Simulation summary

Crystal	Space group	Case	lab value	Method	Result
intermetallic KBeZn12	#226	-	-	MS2	volume 15.1 Å³ per atom
YAlGe (yttrium aluminum germanide)	#63	-	volume 20.31 Å³/atom (diffraction)	r2SCAN	volume 20.3 Å³ per atom
WO3	P21	-	WO3 (P21/c): cohesive energy 2439.8 kJ/mol (enthalpy of atomisation at 298.15 K); WO3 (monoclinic, P21/c): density 7.2 g/cm³	r2SCAN	density 7.12 g/cm³; energy above competing phases -47 meV/atom; cohesive energy 6.43 eV/atom
Mg3B4H2	#164	spin-orbit: if heavy	-	r2SCAN	logarithmic mean energy of the phonons that couple in r2SCAN, with any correction for spin-orbit coupling 53.3 meV; London penetration depth without defects in r2SCAN, with any correction for spin-orbit coupling 74 nm; coherence length without defects in r2SCAN, with any correction for spin-orbit coupling 23 nm; spread of the superconducting gap over the Fermi surface in r2SCAN, with any correction for spin-orbit coupling 159 %; product of λ and the phonons' mean square energy in r2SCAN, with any correction for spin-orbit coupling 2898 meV²
Bi3Re3O11 (bismuth rhenium oxide)	#201	gap: HSE06, wavelength: 248, period: 100, width: 30, height: 150	-	r²SCAN, with independent particles	film's refractive index n at 248 nm 2.46; film's extinction coefficient k at 248 nm 1.36
SiC	P63	(11-20) surface	SiC (hexagonal, P63mc): mean surface energy 3 J/m²	r2SCAN	surface energy 2.61 J/m²
ZrAuAl	F-43m	temperature: 300	-	derived from AMSET without the carriers' screening of phonons (r²SCAN's bands fitted to HSE06's, with spin-orbit coupling), and from the phonons' Boltzmann equation (r²SCAN)	peak figure of merit with holes at 900 K for the lattice scaled from 300 K 0.67
RbSr10PbSb9 (rubidium strontium lead antimonide)	#45	-	-	r²SCAN+rVV10	volume 34.5 Å³ per atom